* C [#166], freestanding sheet, 2 layers thick: rev-vdW-DF2 work function 4.41 eV [experimental value: C (graphene monolayer, P63/mmc): work function 4.4 eV (monolayer, UPS)]
* TlI, (110)-cut slab, with a thickness of about 15 Å: HSE06@PBE electron affinity 3.71 eV
* Hg₂Zn₂Se₂TeS [#160], (112̄0) face, 8.6 Å thick film: LDA electron affinity 4.62 eV
* Bi₂InSbS₂Te₄ [#6], freestanding sheet, 2 layers thick: vdW-DF-cx (remark: doubtful) ionization potential 5.05 eV
* SbPO₄ [#11]: PBE+D3(BJ) maximum zone-centre phonon frequency ω_max of the modelled cell 1052 cm-1
* HfZrSe₂Te₂ [#10]: r2SCAN (remark: doubtful: it includes the strain energy of another functional's geometry) heat of formation -1.27 eV atom⁻¹
* Fe₂CoNi [#123], (1 1 0) face, 4.1 Å thick film: PBEsol work function 4.90 eV
* MgAl₃ [#65], magnesium-site tin (SnMg), 1-in-8 replacement: PBEsol a-axis length 5.871 Å, lattice parameter b 8.227 Å, unit-cell edge length c 2.924 Å, mean dopant-site bond length (CN = 12) 2.963 Å, relative change in volume per atom 0.848 %
* TiAl3-type VPd₃, (1 0 0) face, 5.7 Å thick film: PBEsol work function 4.71 eV
* InSe [#160], freestanding sheet, 1L nanosheet: r²SCAN+rVV10 (remark: doubtful: it includes the strain energy of another functional's geometry) heat of formation -0.60 eV atom⁻¹
* chalcopyrite MgSnAs₂, (1 1 0) face, 4.3 Å thick film: r2SCAN average distance from each atom to its closest neighbor 2.527 Å, distance between the top and bottom atomic planes of the slab 2.980 Å, shortest interatomic distance 2.502 Å
* PbSnSSe [#160], (112̄0) face, 6.3 Å thick film: PBE (remark: doubtful: it includes the strain energy of another functional's geometry) surface energy 0.37 J m⁻²
* In₂CN [#166], neutral carbon vacancy (VC), 28-atom simulation cell, with respect to the elemental phases: r2SCAN E_form -3.29 eV
* TaMoS₄ [#187], sulfur-site tellurium (TeS) (next to 3 Ta), 1-in-16 replacement: r2SCAN (remark: doubtful: it includes the strain energy of another functional's geometry) energy of substitution 1.45 eV
* AuCu3-type LaBi₃, (1 1 1) face, 8.7 Å thick film: vdW-DF2 surface energy 0.40 J m⁻²
* MnFeSeTe [#25]: PBE+D3(BJ) a-axis length 3.558 Å, lattice parameter b 3.596 Å, unit-cell edge length c 6.016 Å, density ρ 6.847 g/cm^3, average distance from each atom to its closest neighbor 2.431 Å, mean layer spacing 6.016 Å